First-principles data

monoclinic Nb1 Ta1 Te8 V1 W1 (Cm, no. 8), +1.5% biaxial strain in the (100) plane
functional: hybrid DFT (HSE06)
calculated electronic band gap: 0.00 eV

monoclinic Au3 Co3 Sn2 (Pm, no. 6), on the lattice of Co3Cu3Sn2
functional: DFT-PBEsol
calculated electronic band gap: 0.00 eV

monoclinic As2 Au2 Ba1 (P2₁/m, no. 11)
functional: r2SCAN+rVV10
calculated electronic band gap: 0.00 eV

trigonal Cd3 S3 Te1 Zn1 (P3m1, no. 156), at 2 GPa
functional: DFT (r2SCAN)
calculated electronic band gap: 0.20 eV

tetragonal Ag1 Al1 Ge1 S4 (I4̄, no. 82), +2% uniaxial strain along [001]
functional: vdW-DF-C09
calculated electronic band gap: 2.09 eV

C15 ScAl₂
functional: hybrid DFT (HSE06)
calculated electronic band gap: 0.00 eV
experiment: band gap 0 eV (C15 (Cu2Mg type), a metal, no gap)

Ag4Hg2SiGeSe4Te4 (C2)
functional: M06-2X
calculated electronic band gap: 3.49 eV

baddeleyite titanium dioxide
functional: optB86b-vdW+U
calculated electronic band gap: 2.35 eV
experiment: TiO2 (phase not stated): band gap 3.0 eV (bulk)

rhombohedral Ge4 Si1 (R3̄m, no. 166), at 3 GPa
functional: HLE17
calculated electronic band gap: 0.49 eV
experiment: Ge0.8Si0.2 (diamond, random alloy, Fd-3m) at ambient pressure: band gap 0.85 eV (300 K)

tetragonal cobalt niobate (P4₂/mnm, no. 136)
functional: evGW0@r2SCAN
calculated electronic band gap: 2.35 eV

Ca5P8 (C2/m), -1% biaxial strain in the (001) plane
functional: hybrid DFT (HSE06)
calculated electronic band gap: 1.87 eV

hexagonal Nb3 Se4 (P6₃/m, no. 176)
functional: DFT (r2SCAN)
calculated electronic band gap: 0.00 eV
experiment: band gap 0 eV (Nb3Te4 type, a metal, no gap)

tetragonal Pd2 Sc2 Sn1 (P4/mbm, no. 127)
functional: BLYP
calculated electronic band gap: 0.00 eV

orthorhombic As1 Bi6 P1 Sc8 (Immm, no. 71)
functional: DFT (r2SCAN)
calculated electronic band gap: 0.00 eV

tetragonal CH₄N₂Se (P4̄2₁m, no. 113)
functional: HSE06+D3
calculated electronic band gap: 4.50 eV

monoclinic Co6 Hf4 Mg3 Zn1 (Pm, no. 6)
functional: hybrid DFT (HSE06)
calculated electronic band gap: 0.00 eV

orthorhombic Cu2 Ge1 Mg1 Te4 (Fmm2, no. 42)
functional: DFT-PBEsol
remark: doubtful: the gap is so narrow that the bands may be crossed or inverted
calculated electronic band gap: 0.10 eV

HfMn2As2 (I4/mmm), +1% biaxial strain in the (110) plane, other dimensions held
functional: hybrid DFT (HSE06)
calculated electronic band gap: 0.00 eV

orthorhombic Al2 Cu4 Ga1 In1 S8 (Amm2, no. 38)
functional: PBE0-1/3
calculated electronic band gap: 3.36 eV

tetragonal Pb6 Ru4 Y1 (I4̄2m, no. 121)
functional: revTPSS
calculated electronic band gap: 0.00 eV

tetragonal Mo1 Ru4 Ti5 (P4/mmm, no. 123), +3% shear strain between [001] and [110]
functional: hybrid DFT (HSE06)
calculated electronic band gap: 0.00 eV

rhombohedral Cu3 Pt2 (R3̄m, no. 166), on the lattice of Co2Cu3
functional: mBEEF
calculated electronic band gap: 0.00 eV

Ba4PtPd (C2/m)
functional: hybrid DFT (HSE06)
calculated electronic band gap: 0.00 eV

TiIrCuIn (F-43m), on the lattice of ZrIrCuIn
functional: optPBE-vdW
calculated electronic band gap: 0.00 eV

orthorhombic carbon dioxide (Pbcn, no. 60), at 1 GPa
functional: HISS
calculated electronic band gap: 9.42 eV

orthorhombic Al7 Pt5 (Amm2, no. 38), on the lattice of Ag5Al7
functional: HSE12
calculated electronic band gap: 0.00 eV

hexagonal Ag1 In1 Sr1 (P6̄2m, no. 189)
functional: DFT-PBEsol
calculated electronic band gap: 0.00 eV

orthorhombic As1 Ga1 In3 P3 (Amm2, no. 38)
functional: GW (G₀W₀@HSE06)
calculated electronic band gap: 1.17 eV

orthorhombic Al2 Ba2 O5 (Immm, no. 71)
functional: mTASK
calculated electronic band gap: 5.31 eV

orthorhombic Mo4 Nb1 W1 (Cmmm, no. 65)
functional: MS-B86bl
calculated electronic band gap: 0.00 eV

triclinic Fe2 Ge3 La2 Si1 (P1̄, no. 2)
functional: HISS
calculated electronic band gap: 0.00 eV

monoclinic Ir1 Mn1 O4 (P2₁, no. 4), on the lattice of MnCoO4
functional: DFT (LDA)
calculated electronic band gap: 0.00 eV